ordered In0.8Al0.2As in I-4m2, #119 by PET-OMAD-S (machine-learned potential) → C44 34.73 GPa, VRH Poisson's ratio 0.296, empirically predicted hardness H_V 3.915 GPa, polycrystalline longitudinal elastic wave velocity v_l 4.119 km s⁻¹, shear sound speed (polycrystalline) 2.217 km s⁻¹, Θ_D (elastic) 245.3 K
AlB2P2As in Imm2 by rSCAN → theoretical VBM–CBM gap 0.46 eV
NaLaYAg in P4mm, #99 by PET-OMat-S (machine-learned potential) (remark: without LO-TO splitting) → highest Γ-point phonon frequency 142 cm-1
SrLaAg2Ga2 in P-3m1, #164 by DFT-PBEsol → theoretical VBM–CBM gap 0.00 eV
Nb5Mo3 in P4/mmm, #123 by DFT-HSE06 → DOS near E_F (about ±0.2 eV) 0.712 states/eV per atom
AgHgPSe4 in Pc, #7 by rMS-RPBEl → average electron effective mass 0.16 m₀
TiZrPtS6 in P3m1, #156 by r2SCAN+D3(BJ) (remark: without LO-TO splitting) → highest Γ-point phonon frequency 375 cm-1
LiGaS2 in I-42d, #122 by rev-vdW-DF2 → mean atomic volume 20.2 Å^3/atom; vs experimental value: LiGaS2 (Pna21): volume 19.90 Å³/atom (diffraction)
MgSc2Al in Fm-3m, #225, in the MgY2Al lattice by DFT-PBEsol → DOS near E_F (about ±0.2 eV) 0.811 states/eV per atom, average electron speed at the Fermi level 2.966 10⁵ m/s, intraband plasma frequency ω_p (isotropic average) 3.035 eV, directionally averaged resistivity–mean free path product 18.14 10⁻¹⁶ Ω m²
Gd6TeO12 in R-3, #148 by DFT-r2SCAN → directional harmonic mean hole mass ⟨1/m_h*⟩⁻¹ 1.940 m₀, Voigt–Reuss–Hill shear modulus 69.78 GPa, Young's modulus E in the Hill approximation 181.0 GPa, C11 240.0 GPa, C12 115.2 GPa, C13 94.03 GPa
AlSiCN in P3m1, #156, +3% biaxial strain parallel to (11-20), zero out-of-plane strain by DFT-PBEsol → E_strained − E_unstrained 28.59 meV/atom, mean in-plane normal stress in the tension-positive convention 13.95 GPa
PdAu4Sn in C2/m, #12, ε_biax = +2.25% in the (010) plane by WC → DOS near E_F (about ±0.2 eV) 0.356 states/eV per atom